DFT results

formula  space group  system  theory  remark  result  experimental value
Hf-Ta-W compound HfTa5W6  C2/m, no. 12  neutral vacant tantalum site (site 1 of 3), 24-atom supercell  PBEsol  -  density of states within about 0.4 eV of the Fermi level 0.939 states/eV per atom  -
Zr2PbC MAX phase  -  -  r2SCAN  -  density of states within about 0.4 eV of the Fermi level 0.409 states/eV per atom  -
Hf2S  P63/mmc  Y substituting for Hf, 1 in 16  PET-OMat-S (machine-learned potential)  -  substitution energy 0.21 eV  -
Sc4Rh2AuCu  R-3m  -  r2SCAN  -  lattice constant a 4.612 Å; lattice constant c 22.64 Å; density 7.720 g/cm³; mean distance to the nearest neighbour 2.776 Å; shortest distance between two atoms 2.765 Å  -
copper mercury gallium sulfide CuHg2GaS4  I-42m, no. 121  -  LAK  doubtful: it includes the strain energy of another functional's geometry  formation energy -0.41 eV/atom  -
Au-In-Bi compound AuIn6Bi2  P2/m, no. 10  (100) slab, slab thickness = 13.4 Å  r2SCAN  -  work function 4.18 eV  -
zirconium titanium tantalum nitride Zr3Ti3Ta2N2  Fmmm, no. 69  -  r2SCAN  doubtful: the cell and its end members may not have kept one structure  energy of mixing from Ti3TaN and Zr3TaN in the Pm-3m structure 22.86 meV/atom  -
W-Ru-Co compound W2Ru5Co  Amm2, no. 38  neutral vacant cobalt site, pure-element reservoirs, 32-atom supercell  HSE06  doubtful: it includes the strain energy of another functional's geometry  formation energy 2.08 eV  -
Ca-Au-Bi compound CaAuBi2  P4/nmm, no. 129  neutral oxygen interstitial, pure-element reservoirs, 32-atom supercell  r2SCAN+D3(BJ)-ATM  -  formation energy -2.03 eV  -
In2MnTeO8  Cmmm  (100) surface, 9.9 Å film  GAM  -  magnetic moment 0.14 μB/atom  -
half-Heusler TiNiGe  F-43m  (110) surface, 9.9 Å film  HSE06  -  theoretical smallest direct gap 0.569 eV  -
V4N3  I4/mmm  Ti substituting for V (5-fold site), 1 in 20  PBEsol  -  substitution energy -1.19 eV  -
Zr3GeN2  P63/mmc, no. 194  neutral vacant germanium site, 36-atom supercell  PBEsol  -  density of states within about 0.4 eV of the Fermi level 0.400 states/eV per atom  -
SnGe3Pb5C  R3m, no. 160  -  r2SCAN+rVV10  -  volume 27.2 Å³/atom  -
Ca-Pd-Ga compound Ca2Pd2Ga  C2/c, no. 15  (100) slab, slab thickness = 9.5 Å  PBEsol  -  work function 3.20 eV  -
Zn2Ge2P3As  C2, no. 5  -  PBEsol  -  volume 20.4 Å³/atom  -
HfV6P4  P-6m2  neutral P vacancy (9-fold site), 33-atom cell  PBEsol  -  density of states within about 0.4 eV of the Fermi level 0.836 states/eV per atom  -
La-Ag-Al compound LaAg3Al2  P6/mmm, no. 191  -  r2SCAN  -  lattice constant a 5.739 Å; lattice constant c 4.256 Å  a = 5.565, c = 4.521 Å (diffraction)
TiMo3S2Se6  P3m1, no. 156  neutral vacant sulfur site (site 2 of 2), pure-element reservoirs, 48-atom supercell  LDA  doubtful: it includes the strain energy of another functional's geometry  formation energy 3.76 eV  -
CdAt2  R-3m, no. 166  neutral antisite astatine on the cadmium sublattice (site 1 of 2), 24-atom supercell  HLE17  doubtful: the moment doesn't fit the electron count, so bands are partly filled on this k-mesh  theoretical widest gap near the Fermi level 0.575 eV; theoretical gap between filled and empty levels 0.000 eV  -
WMo2S5Te  -  sheet  HISS  doubtful  electron affinity 3.58 eV  -
Pb2SnS3  Imm2  (100) surface, 8.3 Å film  HSE06  -  theoretical smallest direct gap 1.715 eV  -
vanadium gallium silicide V4Ga3Si5  P1, no. 1  -  r2SCAN  -  density 4.963 g/cm³; mean distance to the nearest neighbour 2.514 Å; lattice constant a 5.003 Å; lattice constant b 5.043 Å; lattice constant c 8.757 Å; mean distance from Ga to its 8 nearest neighbours 2.676 Å  -
Ba-Ga compound Ba9Ga4  I4/m, no. 87  -  BEEF-vdW  doubtful: it includes the strain energy of another functional's geometry  formation energy -0.25 eV/atom  -
Y4C5  Pbam  Ge substituting for C (site 3 of 3), 1 in 20  LDA  -  density of states within about 0.4 eV of the Fermi level 0.332 states/eV per atom  -
barium gold oxide BaAuO2  P63/mmc, no. 194  (11-20) slab, slab thickness = 6.3 Å  r2SCAN  -  work function 4.51 eV  -
Pd-Al compound Pd2Al  Pnma, no. 62  iron-for-palladium substitution (site 2 of 2), substituted fraction x = 1/16  r2SCAN  -  density of states within about 0.4 eV of the Fermi level 0.362 states/eV per atom; spin polarisation near the Fermi level -11.73 %; net spin moment of the cell 3.426 μB; largest spin moment on one atom 3.176 μB  -
ZrTiNbN3  C2/c  -  HSE06  -  theoretical band gap 0.00 eV  -
Ta4Mo3  R3m  (11-20) surface, 6.8 Å film  r2SCAN  -  mean distance to the nearest neighbour 2.711 Å; distance between the film's outermost nuclei 4.680 Å; shortest distance between two atoms 2.660 Å  -
Y-Pd-Au compound YPd4Au3  Pmma, no. 51  silver-for-gold substitution (site 2 of 3), substituted fraction x = 1/12  PBEsol  -  density of states within about 0.4 eV of the Fermi level 0.354 states/eV per atom  -
K2NiF4-type Ca2SiO4  -  (100) slab, slab thickness = 7.1 Å  PBEsol+D3(BJ)  doubtful: it includes the strain energy of another functional's geometry  surface energy 1.69 J/m2  -
strontium titanium nickel arsenide SrTiNiAs2  I-4m2, no. 119  (100) slab, slab thickness = 5.9 Å  HSE06  doubtful  spin polarisation near the Fermi level -52.22 %  -